First-principles data

Task: estimate the QSGW with the vertex result for chalcopyrite BeSnAs2 in I-42d.
Answer: QP energy gap at the vertex-corrected QSGW level 1.59 eV and vertex-corrected QSGW direct band gap 1.86 eV

Q: What does QSGW with the vertex give for alpha-GeS?
A: The QP energy gap at the vertex-corrected QSGW level is 1.92 eV and the vertex-corrected QSGW direct band gap is 1.96 eV.
As measured, it has a band gap of 1.65 eV (orthorhombic, direct) and a smallest direct gap of 1.7 eV (single crystal, 20 K, photoreflectance).

Q: What does QSGW with the vertex give for BaBi2O4 in C2/m?
A: The QP energy gap at the vertex-corrected QSGW level is 4.82 eV and the vertex-corrected QSGW direct band gap is 4.84 eV.

Q: What does QSGW with the vertex give for SrCa2O3 in P-3m1?
A: The QP energy gap at the vertex-corrected QSGW level is 7.20 eV and the vertex-corrected QSGW direct band gap is 7.52 eV.